First-principles data

At the PBEsol+D3(BJ) level, C10H6Cl2N2S2 (space group P-1, #2) (at a pressure of 4 GPa) shows an electron effective mass m* of 0.78 m_e. At the HSE06+D3 level, C5H5NO (space group P4_12_12, #92) (at a pressure of 2 GPa) shows a cell volume per atom of 8.3 Å^3/atom. When C5H5NO (P41212) at ambient pressure is measured, the volume is 9.10 Å³/atom (295 K, diffraction). According to HISS, Ni8As2P (space group C2/m, #12) (ε_biax = +1.6% in the (001) plane, all other strains zero) has a DOS within ~0.4 eV of EF of 0.299 states/eV per atom. At the LDA+U level, Li2ScAlO4 (space group R-3m, #166) shows a theoretical band gap of 3.32 eV. At the HSE level, K2CdSiTe4 (space group Fmm2, #42) shows a theoretical minimum direct band gap of 1.583 eV and a harmonic average of the effective mass of holes over crystal directions of 0.608 m_e. At the HSE level, Mg2YSbO6 (space group R3, #146) shows an electron effective mass m* of 0.43 m_e. At the GGA-PBEsol level, TlCdCrBr6 (space group P312, #149) shows a net spin moment of 0.33 Bohr magnetons per atom. At the GGA-PBEsol level, Pb3Cd2Se5 (space group R-3m, #166) (+2% [11-20] uniaxial strain) shows a strain-induced change in total energy of 1.779 meV/atom and a uniaxial stress σ (positive in tension) of 1.148 GPa.